Computed values

Li$_2$HfWO$_6$ (R3, rhombohedral) (+3.6% uniaxial strain along [0001]) was studied in SevenNet-0 (machine-learned potential), where its mean atomic volume equals 11 Å³ per atom.
Within PET-OMat-S (machine-learned potential), Hf3ZrN4 (I4/mmm) (-1.2% biaxial strain in the (110) plane) is found to have a mean atomic volume of 12 Å³ per atom.
Within LAK, AgCuPdSb (F-43m, cubic) is found to have a density of states within about 0.2 eV of the Fermi energy of 0.281 states/eV per atom and an average band velocity magnitude at E$_F$ of 8.837 10⁵ m/s.
InGaS$_2$ (P-6m2, hexagonal) was studied in PET-OMat-S+D3(BJ) (machine-learned potential), where its VRH shear modulus G equals 19.00 GPa, its aggregate Young's modulus Y (VRH) equals 47.81 GPa, its elastic stiffness coefficient c$_{11}$ equals 89.60 GPa, its elastic stiffness coefficient c$_{12}$ equals 28.98 GPa, its elastic stiffness coefficient c$_{13}$ equals 12.27 GPa and its elastic stiffness coefficient c$_{33}$ equals 39.73 GPa.
HfZrO$_4$ (Pc, monoclinic) was studied in HSE06, where its computed E$_{gap}$ equals 5.6 eV.
Within PBE, L12 PtNi$_3$ is found to have a ρ$_{calc}$ of 12.62 g/cm^3, an avg. NN distance r$_{NN}$ of 2.585 Å, a lattice constant a of 3.655 Å and an avg. NN distance at the Pt site (12 neighbors) of 2.585 Å. In experiments on it, a = 3.646 Å (295 K).
Within PBE+D3(BJ), BiScTa$_2$Se$_8$ (P2, monoclinic) is found to have a mean atomic volume of 24 Å³ per atom.
L12 Ni$_3$Fe (+1% uniaxial strain along [001]) was studied in LDA, where its mean atomic volume equals 10 Å³ per atom. In experiments on unstrained Ni3Fe (Pm-3m), the volume is 11.14 Å³/atom (diffraction).
InGa$_2$AlO$_6$ (R3, rhombohedral) was studied in PBE, where its lowest zone-center optical phonon frequency (negative if imaginary) equals 142.2 cm-1, its mean clamped-ion dielectric constant equals 4.332, its directionally averaged long-wavelength refractive index equals 2.081 and its extraordinary minus ordinary refractive index equals -0.022.
Within PET-OMAD-S (machine-learned potential), LiGaSe2 (R3m) (+3.6% shear strain between [1-100] and [0001]) is found to have a lowest zone-center optical phonon frequency (negative if imaginary) of 48.32 cm-1.
Ag$_2$Se (P2$_1$/c, monoclinic) was studied in PBE, where its mean atomic volume equals 22 Å³ per atom. When Ag2Se (P212121) is measured, the volume is 19.80 Å³/atom (diffraction).
CdZn2O3 (Cm) was studied in HSE06@PBE, where its computed direct band gap equals 1.555 eV.
Within PBE, Zr$_2$TiVC$_4$ (Pmmm, orthorhombic) (+2% uniaxial strain along [100]) is found to have a maximum first-shell C–neighbour separation r$_{max}$ of 2.306 Å and a mean transverse normal strain of -0.413 %.
Li3In (Fm-3m) (+3% uniaxial strain along [110], other dimensions held) was studied in PBE, where its computed E$_{gap}$ equals 0.0 eV.
A nanosheet of CdSeMoO$_6$ (+3% biaxial strain in its plane) was studied in PBEsol, where its electron band mass equals 4.99 m_e.
Ti12Cd2TlSn (P-6m2) (on the lattice of Ti12In2TlSn) was studied in PBEsol, where its avg. NN distance r$_{NN}$ equals 2.881 Å and its avg. NN distance at the Cd site (12 neighbors) equals 2.922 Å.
SnGeSi$_2$O$_8$ (C2, monoclinic) (+1.2% biaxial strain in the (001) plane) was studied in PBEsol, where its electron band mass equals 0.61 m_e.
Within MEAM (force field), CoCu$_3$ (Cmmm, orthorhombic) (+1% uniaxial strain along [100]) is found to have a mean atomic volume of 12 Å³ per atom.
SrAl$_2$TiO$_6$ (R32, rhombohedral) (at 1.5 GPa) was studied in GLLB-SC, where its computed direct band gap equals 3.494 eV.
Within GLLB-SC, Cs$_2$S$_3$ (Cmc2$_1$, orthorhombic) is found to have a harmonic average of the effective mass of holes over crystal directions of 4.991 m_e.
Ba2ZrSnO6 (Fm-3m) (on the lattice of Sr2ZrSnO6) was studied in HSE06@PBE, where its computed direct band gap equals 6.558 eV. When unstrained BaZr0.5Sn0.5O3 (alloy, Pm-3m) is measured, the band gap is 4.2 eV (UV-vis diffuse reflectance at room temperature).
Si$_2$CO$_6$ (C222, orthorhombic) was studied in revPBE (remark: doubtful: it includes the strain energy of another functional's geometry), where its formation enthalpy equals -1.9 eV per atom.
chalcopyrite-type ZnSnSb$_2$ was studied in SCAN, where its computed E$_{gap}$ equals 0.0 eV. Experiment gives it a band gap of 0.4 eV.
Within PBEsol, CdZnS$_2$ (P-6m2, hexagonal) (started as Amm2) is found to have a formation enthalpy of -0.5 eV per atom.
Within LDA, SbSBr (Pnma) (-1.2% biaxial strain in the (100) plane) is found to have a harmonic average of the effective mass of holes over crystal directions of 0.501 m_e, an E(ε) − E(0) of 1.452 meV/atom and a mean in-plane stress (negative in compression) of -0.853 GPa.
Ti$_3$Co$_2$Al$_2$ (C2/m, monoclinic) was studied in PBEsol, where its mean atomic volume equals 14 Å³ per atom.
Within PBE, MoSiC$_2$ (P-4m2, tetragonal) (remark: without LO-TO splitting) is found to have a highest optical phonon frequency at Γ of 685 cm-1.
cubic CsPbBr3 (Pm-3m) (at 2 GPa) was studied in HSE06, where its computed E$_{gap}$ equals 2.0 eV.
Within PW91, B2 RbBr is found to have an electron band mass of 0.31 m_e.
Within MS2, a nanosheet of MoSe$_2$ (+1.5% biaxial strain in its plane) is found to have an ionisation energy of 5.6 eV.
A nanosheet of Bi$_2$Te$_3$ (-1% biaxial strain in its plane) was studied in MS2, where its computed direct band gap equals 1.322 eV.
Within PBEsol, a sheet of VTe2 (on the lattice of MoTe2) is found to have a work function Φ of 5.0 eV.